First-principles data

DFT-PBEsol run on Zn2AuCa, (010) thin film, thickness ≈ 10 Å, indices referred to the ordered cell finished: a-axis lattice constant = 4.491 angstrom, b = 6.784 angstrom, average nearest-neighbor distance ⟨dNN⟩ = 2.659 angstrom, thickness between the outermost atoms = 8.191 angstrom
PET-OMat-S (machine-learned potential) run on Ga2CoIr (110) (#123), film 8.3 angstroms in thickness finished: γ_surf = 1.23 J/m2
PBEsol+DMFT run on infinite-layer CuSrO2, Pt dopant on a Cu site, sublattice concentration 1/8 finished: maximum PM-phase persistent d-shell moment = 0.022 μ_B, largest instantaneous d-shell moment m_inst = 0.871 μ_B
DFT-HSE06 run on GaIn6As7 (#8), Al dopant on an In site (site 6 of 6), sublattice concentration 1/18 finished: computed maximum gap around the Fermi energy = 0.417 eV, computed ε(lowest unoccupied) − ε(highest occupied) = 0.417 eV
MACE-MPA-0 (machine-learned potential) run on Zn3La2Ca (#123), Ag dopant on a Zn site (next to 4 Ca and 4 La), sublattice concentration 1/12 finished: ΔE_sub = -0.05 eV
DFT-HSE06 run on Hg2CdS3 (#119), neutral Hg monovacancy, 30-atom host supercell (remark: doubtful: the moment doesn't fit the electron count, so bands are partly filled on this k-mesh) finished: computed maximum gap around the Fermi energy = 0.973 eV, computed ε(lowest unoccupied) − ε(highest occupied) = 0.000 eV, total spin magnetic moment of the cell = 1.25 μ_B, largest on-site spin moment = 0.148 μ_B
r2SCAN+D3(BJ) run on SnSe5 (#12), Si dopant on a Sn site, sublattice concentration 1/6 finished: a-axis lattice constant = 12.58 angstrom, b = 3.770 angstrom, unit cell dimension c = 6.411 angstrom, mean dopant-site bond length (CN = 6) = 2.482 angstrom, per-atom volume change ΔV/V0 = -1.301 %
SCAN run on monoclinic ZrO2 finished: computed maximum gap around the Fermi energy = 4.203 eV, computed ε(lowest unoccupied) − ε(highest occupied) = 4.203 eV; vs measured: band gap 5.5 eV
r2SCAN+rVV10 run on PdTa2Se6 (#12), neutral Se monovacancy (site 2 of 3), vs. pure elements, 27 atoms/cell finished: defect formation enthalpy ΔHf = 2.40 eV
HISS run on ZnCd2MgSe4 (11-20) (#156), film 4.2 angstroms in thickness finished: ionisation energy = 6.97 eV
DFT-HSE06 run on RbCsSb2S4 (#5) finished: computed maximum gap around the Fermi energy = 2.592 eV, computed ε(lowest unoccupied) − ε(highest occupied) = 2.592 eV
DFT-HSE06 run on RuY3Ba (#194) (remark: doubtful: it includes the strain energy of another functional's geometry) finished: formation energy = -0.25 eV atom⁻¹
rev-vdW-DF2 run on GaNi4Sc2Ge3 (#115), Cd dopant on a Ga site, sublattice concentration 1/4 finished: DOS near EF (about ±0.4 eV) = 0.644 states/eV per atom
vdW-DF3-opt1 run on Mg2PdAu6 (C2/m), (010) surface, 5.9 Å film finished: workfunction = 4.84 eV
AM05 run on PbNaCsF6 (#149), neutral H at an interstitial site, vs. pure elements, 27 atoms/cell (remark: doubtful: it includes the strain energy of another functional's geometry) finished: defect formation enthalpy ΔHf = -0.34 eV
DFT-PBEsol run on BiYBa (100) (#139), film 9.8 angstroms in thickness finished: workfunction = 2.88 eV
PET-OMat-S (machine-learned potential) run on Y3Pd3Si2Ge (P-62m) finished: formation energy = -0.95 eV atom⁻¹
DFT-HSE06 run on Zn8AgSc3 (#156) finished: computed band gap Eg = 0.00 eV
HISS run on VTa5C3 (#156), neutral vanadium antisite on the Ta site (site 3 of 5), 36-atom host supercell finished: DOS near EF (about ±0.4 eV) = 0.255 states/eV per atom
DFT-r2SCAN run on Ga2Pt4Sr (001) (#136), film 4.0 angstroms in thickness finished: γ_surf = 1.34 J/m2
DFT-HSE06 run on Sc4NS (C2/m) finished: computed band gap Eg = 0.00 eV
rev-vdW-DF2 run on VZrS2Se2 (#10), two-dimensional structure, 1L finished: DOS near EF (about ±0.2 eV) = 0.537 states/eV per atom, spin polarization near EF = 75.28 %, largest on-site spin moment = 1.067 μ_B
DFT-HSE06 run on AlGa2Ni4Y (11-20) (#166), film 10.0 angstroms in thickness finished: computed band gap Eg = 0.00 eV
DFT-r2SCAN run on CuSc5S8 (#216), neutral Cu antisite on the S site (next to 1 Cu and 3 Sc), 28-atom host supercell finished: average outward displacement of the defect's nearest neighbors = 0.170 angstrom, displacement d_max of the most displaced host atom = 0.456 angstrom